## TiVRuSn (No. 216), (110) face, 8.9 Å thick layer
DFT-HSE06 results
magnetization M: 0.75 μB per atom

## GaAlSe₃, tin atom occupying a gallium lattice site in a sheet, 1-in-6 replacement
HSE12s results
E_vac − E_CBM: 5.41 eV

## linzhiite (FeSi₂), (101) face, 11.9 Å thick layer
SG4 results
work function: 4.52 eV
experiment: FeSi2 (Cmce): work function = 4.7 eV (film, ultraviolet photoelectron spectroscopy)

## Ti3Ta2NbRu6 (I4/mmm), neutral Ta-on-Ti antisite (site 1 of 2), 24-atom cell, from the pure elements
PET-OMat-S (machine-learned potential) results
ΔEf: 1.03 eV

## Ti₂AlC MAX phase (No. 194), magnesium atom occupying a titanium lattice site, 1-in-16 replacement
DFT-PBEsol results
ΔE_sub: 2.62 eV

## Sc₃Pd₂Al₂Ga₂ (No. 6)
TPSS results
remark: doubtful: it includes the strain energy of another functional's geometry
Sc₃Pd₂Ga₄–Sc₃Pd₂Al₄ mixing energy (P6̄ endmembers as reference): -22.41 meV atom⁻¹

## GaAl₂AsSb₂ (No. 8), neutral gallium-on-arsenic antisite, 36 atoms per supercell, pure elements as reference
PET-MAD-S 1.6+D3(BJ) (machine-learned potential) results
ΔEf: 2.42 eV

## La₃Rh₂In₃ (No. 189), (101̄0) face, 6.6 Å thick layer
DFT-HSE06 results
work function: 3.04 eV